{"compound": "Al4N2AsSb", "space_group": "Pmm2", "system": "-2% (100) biaxial strain", "method": "DFT (PBEsol)", "remark": "doubtful: the k-mesh, or the interpolation on it, may be too coarse", "average volume per atom [Å³ per atom]": 16.1}
{"compound": "CoIn3", "space_group": "P42/mnm", "method": "DFT (PBEsol)", "average volume per atom [Å³ per atom]": 20.1, "expt.": "volume 20.70 Å³/atom (diffraction)"}
{"compound": "InGa3Al2As2Sb4", "space_group": "P1", "system": "+1% [010] uniaxial strain", "method": "MACE-MPA-0 (machine-learned potential)", "average volume per atom [Å³ per atom]": 28.7}
{"compound": "CF5NS2", "space_group": "P-1", "system": "pressurized to 6 GPa", "method": "rev-vdW-DF2", "average volume per atom [Å³ per atom]": 11.8, "expt.": "CF5NS2 (P-1) at ambient pressure: volume 15.72 Å³/atom (diffraction)"}
{"compound": "Ga5Al2P5Sb2", "space_group": "R3m", "method": "r2SCAN meta-GGA", "average volume per atom [Å³ per atom]": 22.7}
{"compound": "Cu2ZnSiS4", "space_group": "Pmn21", "method": "r2SCAN meta-GGA", "average volume per atom [Å³ per atom]": 17.9, "expt.": "volume 18.26 Å³/atom (296 K, diffraction)"}
{"compound": "GeCl3", "space_group": "R-3", "system": "at 3 GPa", "method": "rev-vdW-DF2", "average volume per atom [Å³ per atom]": 24.8}
{"compound": "Na2AgTl3S6", "space_group": "C2/m", "system": "+1.5% biaxial strain in the (001) plane", "method": "r2SCAN meta-GGA", "average volume per atom [Å³ per atom]": 22.1}
{"compound": "InAl4As4Sb", "space_group": "I-4m2", "system": "+1.6% (001) biaxial strain", "method": "r2SCAN meta-GGA", "average volume per atom [Å³ per atom]": 25.6}
{"compound": "MgCd3Se4", "space_group": "C2/m", "system": "+3% [100] uniaxial strain", "method": "CHGNet 0.3.0 (machine-learned potential)", "average volume per atom [Å³ per atom]": 23.6}
{"compound": "ZrPtAu7", "space_group": "Imm2", "method": "DFT (PBEsol)", "average volume per atom [Å³ per atom]": 17.2}
{"compound": "CrSCl", "space_group": "Pmmn", "system": "-0.5% biaxial strain in the (001) plane", "method": "rev-vdW-DF2", "average volume per atom [Å³ per atom]": 19.7}
{"compound": "LiLuO2", "space_group": "I41/amd", "method": "DFT (PBEsol)", "average volume per atom [Å³ per atom]": 11.7}
{"compound": "ZrRuIr2", "space_group": "P4/mmm", "method": "optB88-vdW", "average volume per atom [Å³ per atom]": 15.7}
{"compound": "MgAgP", "space_group": "P4/nmm", "method": "DFT-LDA", "average volume per atom [Å³ per atom]": 16.8}
{"compound": "Na2AlNiO4", "space_group": "P2/m", "method": "r2SCAN meta-GGA", "remark": "not the ground state", "average volume per atom [Å³ per atom]": 9.5}